Computed values

- BaPrAlTiO6 [P21/m]: r2SCAN meta-GGA V/N 11.7 Å³ per atom
- rhombohedral Sn2TeSe [R-3m, rhombohedral]: r²SCAN+rVV10 V/N 29.1 Å³ per atom
- cubic Cd6InO8 [Fm-3m, cubic]: r2SCAN meta-GGA V/N 13.5 Å³ per atom
- rhombohedral Dy2O3 [R-3m, rhombohedral]: r2SCAN meta-GGA V/N 13.5 Å³ per atom; vs lab value: Dy2O3 (Ia-3): volume 15.01 Å³/atom (diffraction)
- L12 TaCo3: r2SCAN meta-GGA V/N 11.8 Å³ per atom; vs lab value: volume 12.36 Å³/atom (diffraction)
- monoclinic SiO2 [P2/m, monoclinic]: r²SCAN+rVV10 V/N 14.8 Å³ per atom; vs lab value: SiO2 (P3221): volume 12.58 Å³/atom (298 K, diffraction)
- Sc2Ni7 [R-3m]: r2SCAN meta-GGA V/N 12.8 Å³ per atom
- Zr3Be4Si2 [P-3m1]: r2SCAN meta-GGA V/N 14.2 Å³ per atom
- monoclinic Ti3HCl5 [Cm, monoclinic]: rev-vdW-DF2 V/N 18.1 Å³ per atom
- triclinic LiAcMo6Se6S2 [P1, triclinic]: r²SCAN+rVV10 V/N 20.2 Å³ per atom
- orthorhombic Hf2GaGe [Pmma, orthorhombic]: r2SCAN meta-GGA V/N 18.2 Å³ per atom
- hexagonal Ti2Be3Ga [P6_3/mmc, hexagonal]: r2SCAN meta-GGA V/N 12.1 Å³ per atom
- orthorhombic Ca7Cu8NiO16 [Amm2, orthorhombic]: HSE06 hybrid DFT V/N 11.9 Å³ per atom
- orthorhombic TaMo3Se2S6 [Pmm2, orthorhombic]: r²SCAN+rVV10 V/N 19.0 Å³ per atom
- monoclinic RhPt5Ge2 [Cm, monoclinic]: DFT-LDA V/N 14.5 Å³ per atom
- CsTi2Ru4As2 [I4/mmm]: r2SCAN meta-GGA V/N 20.6 Å³ per atom